Formula & Symmetry & System & Functional & Volume [Å³/atom] & expt. \\
\hline
Mo1 Nb1 P4 Ta2 & P3m1, No. 156 & - & PET-OMat-S (machine-learned potential) & 15.6 & - \\
C4 Si3 Sn1 & P$\bar{4}$3m, No. 215 & -2.4% strain applied along the [111] axis & GFN1-xTB (tight binding) & 11.5 & - \\
Co2 Ru2 Ta1 Ti1 & Imm2, No. 44 & under biaxial strain of -4.5% in the (010) plane & rev-vdW-DF2 & 13.2 & - \\
Mn3 Se1 Te2 & P$\bar{3}$m1, No. 164 & - & PBEsol & 20.4 & - \\
Au3 Rb1 Se2 & P$\bar{3}$m1, No. 164 & - & MACE-MPA-0 (machine-learned potential) & 31.7 & volume 28.17 Å³/atom (diffraction) \\
RbP2BiSe6 & P21 & - & PBE+D4 & 27.8 & - \\
HgSnN2 & P-6m2 & - & PBE+D3(BJ) & 17.8 & - \\
Ba2 O9 Sr1 Ti3 & Amm2, No. 38 & - & r²SCAN & 12.6 & - \\
Ga1 In1 N2 & P3m1, No. 156 & - & PET-OMat-S (machine-learned potential) & 13.9 & - \\
As2 Cu1 Ga1 Rb1 & P$\bar{4}$m2, No. 115 & - & PET-MAD-S 1.6 (machine-learned potential) & 26.5 & - \\
Pt1 Si4 Ti3 & Pm, No. 6 & - & PBE & 15.0 & - \\
O1 Zr3 & P6$_{3}$22, No. 182 & - & PBE & 18.0 & O1 Zr3 (R-3c): volume 17.83 Å³/atom (diffraction) \\